[PET-MAD-S 1.6 (machine-learned potential)] TiTaRu2 (space group P4/mmm): C44 = 85.29 GPa
[Stillinger-Weber (force field)] ordered Cd0.2Hg0.8S (space group No. 119): C44 = 32.14 GPa, Poisson's ratio from the Hill-averaged bulk and shear moduli = 0.321, longitudinal sound velocity v_l (polycrystalline) = 3.809 km s⁻¹, polycrystalline shear wave velocity = 1.956 km s⁻¹, Debye temperature Θ_D from the average sound velocity = 222.9 K
[PET-OMat-S (machine-learned potential)] ordered Si3.5Ge1.5C2 (space group No. 160): C44 = 60.36 GPa
[DFT (r2SCAN)] alpha-quartz germanium oxide (space group No. 152): C44 = 34.64 GPa, Poisson's ratio from the Hill-averaged bulk and shear moduli = 0.230, longitudinal sound velocity v_l (polycrystalline) = 4.270 km s⁻¹, polycrystalline shear wave velocity = 2.528 km s⁻¹, Debye temperature Θ_D from the average sound velocity = 349.4 K [experiment: C44 = 37 GPa (single crystal, Brillouin scattering), longitudinal speed of sound = 4.1 km/s (α-quartz, polycrystal), transverse speed of sound = 2.55 km/s (α-quartz, polycrystal); GeO2 (amorphous, vitreous): Poisson's ratio = 0.197 (298 K); GeO2 (tetragonal, P42/mnm): Debye temperature = 870 K]
[SevenNet-l3i5 (machine-learned potential)] ordered In0.5Al1.5O3 (space group No. 146): C44 = 94.54 GPa, Poisson's ratio from the Hill-averaged bulk and shear moduli = 0.277, longitudinal sound velocity v_l (polycrystalline) = 8.294 km s⁻¹, polycrystalline shear wave velocity = 4.606 km s⁻¹, Debye temperature Θ_D from the average sound velocity = 715.3 K
[SevenNet-0 (machine-learned potential)] MoSi2C3 (space group P3m1): C44 = 47.44 GPa
[PET-MAD-S 1.6 (machine-learned potential)] Sc2Ga3AlN6 (space group No. 156): C44 = 116.4 GPa, Poisson's ratio from the Hill-averaged bulk and shear moduli = 0.256
[PET-OMat-S+D3(BJ) (machine-learned potential)] InAl3AsSb3 (space group No. 160): C44 = 22.96 GPa, Poisson's ratio from the Hill-averaged bulk and shear moduli = 0.290, Vickers hardness H_V from an empirical formula = 3.841 GPa
[SevenNet-0+D3(BJ) (machine-learned potential)] BiSbSeTe2 (space group No. 160): C44 = 12.87 GPa, Poisson's ratio from the Hill-averaged bulk and shear moduli = 0.366
[SevenNet-l3i5 (machine-learned potential)] YScInN3 (space group No. 107): C44 = 93.22 GPa, Poisson's ratio from the Hill-averaged bulk and shear moduli = 0.255, longitudinal sound velocity v_l (polycrystalline) = 6.741 km s⁻¹, polycrystalline shear wave velocity = 3.869 km s⁻¹, Debye temperature Θ_D from the average sound velocity = 540.8 K
[DFT-PBE] MgZnSiGeO6 (space group No. 146): C44 = 54.90 GPa, highest zone-center phonon frequency of the computed cell = 704.0 cm-1, ΔH_mix relative to MgZnGe2O6 (R3) and MgZnSi2O6 (R3) = 6.267 meV atom⁻¹, Poisson's ratio from the Hill-averaged bulk and shear moduli = 0.288, longitudinal sound velocity v_l (polycrystalline) = 7.622 km s⁻¹, polycrystalline shear wave velocity = 4.157 km s⁻¹
[PET-MAD-S 1.6 (machine-learned potential)] NaNbSeS (space group No. 187): C44 = 39.26 GPa, Poisson's ratio from the Hill-averaged bulk and shear moduli = 0.236, longitudinal sound velocity v_l (polycrystalline) = 5.180 km s⁻¹, polycrystalline shear wave velocity = 3.044 km s⁻¹, Debye temperature Θ_D from the average sound velocity = 375.8 K
[MACE-MPA-0 (machine-learned potential)] Ru3Ga (space group P63/mmc): C44 = 66.94 GPa
[GFN1-xTB (tight binding)] ordered In0.8Ga0.2P (space group No. 160): C44 = 24.88 GPa
[DFT (r2SCAN)] Mg4AsCl5 (space group No. 189): C44 = 15.27 GPa, Poisson's ratio from the Hill-averaged bulk and shear moduli = 0.361
[revPBE+D3(BJ)] CsLiBrCl (space group No. 129): C44 = 4.51 GPa, highest zone-center phonon frequency of the computed cell = 398.1 cm-1, ΔH_mix relative to CsLiBr2 (P4/nmm) and CsLiCl2 (P4/nmm) = 8.110 meV atom⁻¹, Poisson's ratio from the Hill-averaged bulk and shear moduli = 0.297